DFT results

B₂MgO₄ (C2) | r2SCAN0 | calculated electronic band gap: 10.23 eV
AlScTi₂ (I4/mmm) | GGA-PBE | net magnetization: 0.17 μB per atom
AgHgAsTe3 (Cc), compare: mixture | RPBE | Eg (RPBE): 0.81 eV
ClInO (Pmmn) | vdW-DF3-opt2 | calculated electronic band gap of an unsupported layer: 2.65 eV
B₂SiTaW₄ (I4/mcm) | GGA-PBE | volume: 13.0 Å^3/atom
Be₃HfNi₂ (P6/mmm), without spin polarization | GGA-PBE | volumetric mass density: 7.97 g/cm^3 | crystal binding energy relative to isolated atoms: 4.96 eV per atom | density of states at the Fermi level: 0.72 per eV per atom
IrReV (Pnma) | r²SCAN | volumetric mass density: 16.83 g/cm^3 | energy relative to competing phases: 134 meV per atom | crystal binding energy relative to isolated atoms: 6.77 eV per atom | density of states at the Fermi level: 0.60 per eV per atom
BBe₃V₂ (P6₃/mmc) | r²SCAN | ΔEf: -0.35 eV per atom
La₃O₆Sm (P3m1) | r²SCAN | volume: 16.0 Å^3/atom
CsFe₄IS₄ (Cmmm) | r²SCAN | largest site-resolved magnetic moment: 2.94 μB | saturation magnetisation μ_0M_s: 0.00 T | energy advantage of parallel spin alignment over the best alternative arrangement: -349.8 meV per magnetic atom
AlBi₂Cl₅S₂ (P-1) | GGA-PBE | volumetric mass density: 3.32 g/cm^3 | energy relative to competing phases: 29 meV per atom | crystal binding energy relative to isolated atoms: 3.19 eV per atom
HNaO₄S (P2₁/c) | r2SCAN+rVV10 | net magnetization: 0.00 μB per atom
Al₃F₁₃Li₄ (P-43m) | GGA-PBE | volumetric mass density: 1.09 g/cm^3 | energy relative to competing phases: 83 meV per atom | crystal binding energy relative to isolated atoms: 4.83 eV per atom
MgPt2Ga (P4/mmm) | r²SCAN | ΔEf: -0.81 eV per atom
CuO₃V (C2/c) | GGA-PBE | volume: 64.0 Å^3/atom
MnCuAuAl (F-43m) | r²SCAN | calculated electronic band gap: 0.00 eV
MgIn2S4 (P3m1) | HSE | calculated min. direct gap: 0.59 eV
CoNaO₂ (Pna2₁) | r²SCAN | volumetric mass density: 3.59 g/cm^3 | energy relative to competing phases: 152 meV per atom | crystal binding energy relative to isolated atoms: 4.30 eV per atom
SrZn2As2 (P-3m1) | r²SCAN | volume: 22.4 Å^3/atom
CuFFeH₂O₃ (P2₁) | r2SCAN+rVV10 | net magnetization: 0.00 μB per atom
Ga₂SmZn₂ (I4/mmm) | the Hubbard-I limit (on PBEsol, with multiplets scaled to measurement) | unoccupied 4f state energy measured from the Fermi energy: 1.05 eV | Ln valence from DFT+Hubbard-I: 3
As₄BaMgMn₄ (I-4m2) | r²SCAN | largest site-resolved magnetic moment: 3.96 μB | saturation magnetisation μ_0M_s: 0.00 T | energy advantage of parallel spin alignment over the best alternative arrangement: -445.6 meV per magnetic atom
Al₃Cr₂O₁₂Y₃ (Ia-3d) | r2SCAN+U (remark: the magnetic order is undecided) | net magnetization: 0.30 μB per atom
BaGeMn (P4/nmm) | r²SCAN | K0: 30 GPa
OsS₂ (Pnnm) | GGA-PBE | net magnetization: 0.00 μB per atom
B₆CrVW₂ (Amm2) | r²SCAN | net magnetization: 0.00 μB per atom
BaGe₂Rh₄Ti₂ (P4/mmm) | r²SCAN | volume: 18.0 Å^3/atom
As₂Cd (I4₁22) | r²SCAN | volume: 25.4 Å^3/atom
BrC₈K (Pmmm) | r2SCAN+rVV10 | volumetric mass density: 2.48 g/cm^3 | crystal binding energy relative to isolated atoms: 6.76 eV per atom | density of states at the Fermi level: 0.004 per eV per atom
ClCrCs₃O₄ (I4/mcm) | r²SCAN | first-step weight loss due to O₂ release: 2.4 %
Cs3CuO3 (Cmcm), bands: r2scan, kelvin: 600 | r2SCAN+DMFT on the frontier bands at 600 K | instantaneous local moment √⟨m_z²⟩ from DMFT for the frontier bands: 1.98 μB
Ge₂LaPdZn₄ (P4/mmm) | r²SCAN | volumetric mass density: 7.30 g/cm^3 | energy relative to competing phases: 24 meV per atom | crystal binding energy relative to isolated atoms: 3.19 eV per atom | density of states at the Fermi level: 0.27 per eV per atom